{"formula": "wurtzite AlN", "xc": "PBE+D4", "static dielectric constant": 8.5, "observed": "static permittivity 9.14 (wurtzite, average)"}
{"formula": "ordered MoSe1.5Te0.5", "sg": "P3m1", "case": "biaxially strained by -0.75% in the (0001) plane", "xc": "PBE+D3(BJ)", "remark": "doubtful", "static dielectric constant": 16.4}
{"formula": "ordered ZnS0.75Se0.25", "sg": "P3m1", "case": "biaxially strained by +1.5% in the (11-20) plane", "xc": "DFT-PBEsol", "static dielectric constant": 9.5}
{"formula": "AlYO3", "sg": "Imma", "case": "-0.75% [001] uniaxial strain", "xc": "DFT-PBEsol", "static dielectric constant": 23.3, "observed": "unstrained AlYO3 (orthorhombic, Pnma): static permittivity 16 (at 1 MHz)"}
{"formula": "ordered CdS0.75Se0.25", "sg": "Pm", "xc": "DFT (r2SCAN)", "static dielectric constant": 9.2}
{"formula": "Mg3SeTe2", "sg": "Imm2", "xc": "DFT-PBEsol", "static dielectric constant": 7.8}
{"formula": "Al2GaPAs2", "sg": "P3m1", "xc": "DFT-PBE", "remark": "doubtful", "static dielectric constant": 12.4}
{"formula": "MgS2", "sg": "P6_3/mmc", "xc": "DFT (r2SCAN)", "static dielectric constant": 8.4}
{"formula": "GaAlN2", "sg": "R3m", "case": "+1.5% uniaxial strain along [11-20], other dimensions held", "xc": "DFT-PBEsol", "static dielectric constant": 9.5}
{"formula": "ZnMg2O3", "sg": "P-3m1", "case": "biaxially strained by -0.8% in the (0001) plane", "xc": "DFT-PBEsol", "static dielectric constant": 13.3}
{"formula": "ordered Ge0.5Si0.5O2", "sg": "Cmmm", "case": "in the SnSiO4 lattice", "xc": "DFT-PBEsol", "remark": "doubtful", "static dielectric constant": 25.1}
{"formula": "wurtzite MgO", "sg": "P63mc", "case": "+0.8% uniaxial strain along [11-20]", "xc": "DFT-PBEsol", "static dielectric constant": 6.1, "observed": "unstrained MgO (Fm-3m): static permittivity 9.65 (298 K, dielectric measurement)"}